Simulation summary

AlB5P6 (Cm), -0.8% uniaxial strain along [100] by PET-OMat-S (machine-learned potential) -> volume 13 Å³/atom
alpha-quartz SiO2 by MACE-MPA-0 (machine-learned potential) -> volume 13 Å³/atom; vs measured: volume 12.56 Å³/atom (diffraction)
tetragonal LuNbO4 (P-4m2, no. 115), at p = 5 GPa by GW (G0W0@PBE) (remark: doubtful: the step to a band edge, which was taken from another method's bands, may not hold here) -> theoretical band gap 1.0 eV
monoclinic RuNiCu2 (Cm, no. 8) by PBE -> energy of formation 0.2 eV/atom
orthorhombic perovskite RbNbO3 by HSE06 -> theoretical smallest direct gap 4.349 eV
cubic Cu3Ge (Pm-3m, no. 221) by PBEsol -> elastic constant C44 59.45 GPa, Poisson's ratio (Hill average) 0.351, longitudinal speed of sound in a polycrystal 4.904 km/s, transverse speed of sound in a polycrystal 2.352 km/s, elastic Debye temperature 340.7 K
cubic LiBaLaTeO6 (F-43m, no. 216) by PBE (remark: doubtful) -> hole mass (harmonic mean over directions) 1.275 m_e
cubic NbIr3 (Pm-3m, no. 221) by PET-OMat-S (machine-learned potential) -> volume 15 Å³/atom; vs measured: volume 14.72 Å³/atom (diffraction)